Task: estimate the HSE result for monoclinic MgCd2STe2 (space group Cm).
Answer: theoretical minimum direct band gap 1.877 eV

Task: estimate the r²SCAN result for monoclinic SnHfSr2O6 (space group C2/m).
Answer: theoretical minimum direct band gap 5.009 eV

Q: What does r²SCAN give for rhombohedral ordered Mg0.4Zn0.6S (space group R3m) (strained +2.25% in shear between [1-100] and [11-20])?
A: The theoretical minimum direct band gap is 2.891 eV.

Q: What does SCAN0 give for wurtzite BeS (space group P63mc) (-0.75% biaxial strain in the (11-20) plane)?
A: The theoretical minimum direct band gap is 7.255 eV, the strain energy is 1.208 meV/atom and the mean in-plane stress σ∥ (positive = tensile) is -1.829 GPa.

Task: estimate the HSE result for monoclinic Cd2GeO4 (space group C2/m) (constrained to the Cd2SnO4 lattice).
Answer: theoretical minimum direct band gap 1.471 eV

Task: estimate the DD-PBE0 result for CsMgAuTe2 (space group Cmme).
Answer: theoretical minimum direct band gap 3.494 eV

Task: estimate the HSE result for alpha-GeTe (space group R3m).
Answer: theoretical minimum direct band gap 1.074 eV

Q: What does MS1 give for orthorhombic perovskite InYO3 (under biaxial strain of -1.6% in the (010) plane)?
A: The theoretical minimum direct band gap is 3.261 eV.

Q: What does r²SCAN give for orthorhombic Mg3Sr2O5 (space group Immm)?
A: The theoretical minimum direct band gap is 2.462 eV.

Q: What does GW (G0W0@HSE06) give for orthorhombic Pb3S2Se (space group Cmcm)?
A: The theoretical minimum direct band gap is 1.875 eV.

Task: estimate the SCAN+rVV10 result for rhombohedral ordered In0.25Al0.75Sb (space group R3m) (constrained to the GaAl3Sb4 lattice).
Answer: theoretical minimum direct band gap 1.133 eV

Task: estimate the GW (G0W0@r2SCAN) result for tetragonal Mg2K2PSb (space group P4mm).
Answer: theoretical minimum direct band gap 2.288 eV

Task: estimate the HSE result for monoclinic ordered Cs0.2K0.8H (space group C2/m).
Answer: theoretical minimum direct band gap 3.994 eV

Task: estimate the HSE result for trigonal AlAgSe2 (space group P3m1).
Answer: theoretical minimum direct band gap 2.002 eV
Measurements on AlAgSe2 (chalcopyrite, I-42d) find a band gap of 2.55 eV.

Task: estimate the PBE0 result for orthorhombic B4P3Sb (space group Amm2) (+0.75% strain applied along the [100] axis).
Answer: theoretical minimum direct band gap 2.018 eV

Task: estimate the HSE result for triclinic TaLa2NaS4O2 (space group P1).
Answer: theoretical minimum direct band gap 2.473 eV

Task: estimate the HISS result for rhombohedral Hg7S5Se2 (space group R3m) (constrained to the Cd7S5Se2 lattice).
Answer: theoretical minimum direct band gap 0.332 eV

Q: What does r²SCAN give for MgO (uniaxially strained by +1.6% along [110], zero transverse strain)?
A: The theoretical minimum direct band gap is 5.455 eV.
Measurements on unstrained MgO (Fm-3m) find a band gap of 7.7 eV (approximate).

Task: estimate the optB88-vdW result for orthorhombic GaSBr (space group Pmn21).
Answer: theoretical minimum direct band gap 1.752 eV

Task: estimate the GGA-PBEsol result for cubic TiKFrCl6 (space group F-43m).
Answer: theoretical minimum direct band gap 2.220 eV

Task: estimate the LAK result for trigonal Sc2O2S (space group P-3m1) (-4.5% strain applied along the [0001] axis).
Answer: theoretical minimum direct band gap 3.748 eV

Q: What does GW (G0W0@HSE06) give for tetragonal ZnAgRbO2 (space group I4mm) (constrained to the RbKZnO2 lattice)?
A: The theoretical minimum direct band gap is 2.090 eV.

Q: What does HSE give for monoclinic VZn4PN6 (space group Cm)?
A: The theoretical minimum direct band gap is 2.855 eV.

Task: estimate the MS2 result for Zn2SnTe2Se2 (space group P2) (remark: doubtful: the gap is so narrow that the bands may be crossed or inverted).
Answer: theoretical minimum direct band gap 0.137 eV

Task: estimate the DD-r2SCANH+SOC result for rhombohedral Al3GaBAs5 (space group R3m) (under biaxial strain of +0.75% in the (0001) plane).
Answer: theoretical minimum direct band gap 0.817 eV

Task: estimate the RS-DDH result for 2H-MoTe2 (space group P63/mmc) (uniaxially strained by +2% along [11-20], zero transverse strain).
Answer: theoretical minimum direct band gap 1.201 eV
Measurements on unstrained MoTe2 (P63/mmc) find a smallest direct gap of 1.03 eV (room-temperature photoluminescence).

Q: What does DD-RSH-CAM give for chalcopyrite CuBS2 (+3% strain applied along the [001] axis)?
A: The theoretical minimum direct band gap is 3.312 eV.
Measurements on CuBS2 (I-42d) find an optical gap of 3.61 eV (at an unstated temperature, by diffuse reflectance, on a powder).

Task: estimate the RS-DDH result for wurtz-stannite ZnCu2SiS4 (+2.25% strain applied along the [001] axis).
Answer: theoretical minimum direct band gap 2.614 eV
In the lab, unstrained ZnCu2SiS4 (wurtz-stannite, Pmn21) shows a smallest direct gap of 3.32 eV (300 K).

Task: estimate the B3PW91 result for cotunnite-type CaF2.
Answer: theoretical minimum direct band gap 10.21 eV
When CaF2 (Fm-3m) is measured, the smallest direct gap is 12.1 eV (far-UV reflectance).

Q: What does HSE give for tetragonal MgCs2I2Cl2 (space group I4/mmm) (uniaxially strained by -2.25% along [100], zero transverse strain)?
A: The theoretical minimum direct band gap is 4.494 eV, the strain energy is 1.718 meV/atom and the uniaxial stress (tension positive) is -0.668 GPa.

Q: What does HSE give for In3Al3P2As4 (space group P3m1)?
A: The theoretical minimum direct band gap is 1.326 eV, the mh* (harmonic average over directions) is 0.220 m_0, the G_VRH is 37.37 GPa, the VRH-averaged elastic modulus E is 95.12 GPa, the elastic stiffness c11 is 125.0 GPa and the elastic stiffness c12 is 43.96 GPa.

Task: estimate the GW (G0W0@r2SCAN) result for trigonal ordered Sn0.25Si0.75 (space group P3m1) (-2% strain applied along the [0001] axis) (remark: doubtful).
Answer: theoretical minimum direct band gap 0.621 eV